GGA-PBEsol gives CoNiP4W2 [P-3m1] a volume of 13.0 Å³ per atom. HSEsol predicts that AlB2-type B2Cr [P6/mmm] (-1% equibiaxial strain in (0001)) (remark: doubtful) has a volume of 7.6 Å³ per atom. Experiment gives unstrained B2Cr (P6/mmm) a volume of 7.82 Å³/atom (diffraction). HSE06+D3 gives C7H4Cl2O [P2_1] a volume of 12.9 Å³ per atom. In the lab, it shows a volume of 12.56 Å³/atom (120 K, diffraction). SevenNet-l3i5 (machine-learned potential) predicts that Sr2RhFeSi2 [P-4m2] has a volume of 26.2 Å³ per atom. r2SCAN+D3(BJ) predicts that CS2 [P4_2/mnm] (P = 1.5 GPa) has a volume of 22.9 Å³ per atom. PET-OMat-S (machine-learned potential) gives Ag2Al5CoCu2 [Cm] a volume of 15.2 Å³ per atom. GGA-PBEsol gives Ta [Cccm] a volume of 18.1 Å³ per atom. Experimentally, Ta (P-421m) has a volume of 18.44 Å³/atom (295 K, diffraction). revTPSS predicts that ordered Sn0.5Ge0.5 [C2/m] has a volume of 22.5 Å³ per atom.